First-principles data

Q: What does PBEsol+D3(BJ) give for InTe (R3m)?
A: The volume is 33.4 Å³ per atom.
Experimentally, InTe (Fm-3m) has a volume of 29.22 Å³/atom (diffraction).

Q: What does PBEsol give for L11 CuNi (R-3m)?
A: The volume is 10.8 Å³ per atom.